Calculated properties

BaMg2PtSi in I4mm, #107 / PBEsol / min. optical phonon freq. at Γ (imag. as negative) 82.76 cm^-1 / ρ_ab (phonon-limited, 300 K) 38.49 μΩ-cm / phonon contribution to the c-axis resistivity at 300 K 12.55 μΩ-cm / electron-phonon coupling strength λ 0.284 / electron mean free path at 300 K 9.627 nm
Ba2InTaO6 in Fm-3m / evGW0@r²SCAN / calculated smallest direct gap 6.339 eV
Ba3BeN2Se in P4/mmm, #123 / MACE-MPA-0 (machine-learned potential) / formation enthalpy -0.9 eV/atom
anti-NiAs-type NbN, -0.75% [1-100] uniaxial strain / HISS / calculated energy gap 0.0 eV; vs experimental value: unstrained NbN (phase not stated): band gap 0 eV (a metal, no gap)
MnCu5 in Cmmm, #65 / HSE06 / DOS near E_F (about ±0.2 eV) 0.267 states/eV per atom / spin polarization near the Fermi level -6.39 % / maximum atom-resolved spin moment 4.378 Bohr magnetons
Pt4AlGe3 in Pm, #6 / r2SCAN (remark: doubtful: the cell and its end members may not have kept one structure) / mixing energy relative to PtGe and PtAl in the Pnma structure -29.82 meV/atom
RbAg3Te2 in P-3m1, -0.8% biaxial strain in the (0001) plane / r2SCAN / min. optical phonon freq. at Γ (imag. as negative) 31.35 cm^-1 / ε_∞ (isotropic average) 5.146 / long-wavelength index of refraction (isotropic average) 2.269 / refractive index difference n_e − n_o -0.145
Mg2BN2Cl in C2/c, #15 / r²SCAN-L / mean atomic volume 15 Å³ per atom; vs experimental value: Mg2BN2Cl (Pbca): volume 14.26 Å³/atom (diffraction)
TiPtSi in P-62m / PBEsol / formation enthalpy -1.0 eV/atom
rhombohedral BaTiO3 in R3m / PET-OMAD-S (machine-learned potential) / bulk modulus B 114 GPa; vs experimental value: bulk modulus 124 GPa (rhombohedral perovskite, 175 K, high-pressure neutron powder diffraction)
PtNiSi in P3m1, #156 / AM05 / mean atomic volume 13 Å³ per atom
ordered BeSn0.5Si0.5P2 in I-4, #82 / PBEsol / calculated smallest direct gap 1.145 eV
ordered HgS0.25Se0.5Te0.25 in Cmmm, #65 / r2SCAN / DOS near E_F (about ±0.2 eV) 0.520 states/eV per atom / VRH shear modulus G 16.08 GPa / VRH-averaged elastic modulus E 44.55 GPa / Voigt-Reuss-Hill Poisson ratio ν_VRH 0.385 / longitudinal wave speed c_L in a polycrystal 2.987 km/s / transverse sound velocity v_t of the polycrystalline aggregate 1.292 km/s
In4SbAs5 in Imm2, on the lattice of In4GaAs5 / HSE06 / calculated energy gap 0.2 eV
SrZrSb in I4/mmm / r2SCAN / min. optical phonon freq. at Γ (imag. as negative) 76.23 cm^-1
CaLaAuGa in F-43m, #216 / PBEsol / formation enthalpy -0.6 eV/atom